Computed values

* CuPt7 (Fm-3m), -0.5% uniaxial strain along [110]: GFN1-xTB (tight binding) volume per atom 16.8 A^3/atom; vs experiment: unstrained CuPt7 (Fm-3m): volume = 14.77 Å³/atom (diffraction)
* Al<sub>2</sub>PdTi (Fm-3m), at 4.5 GPa: GGA-PBEsol volume per atom 14.5 A^3/atom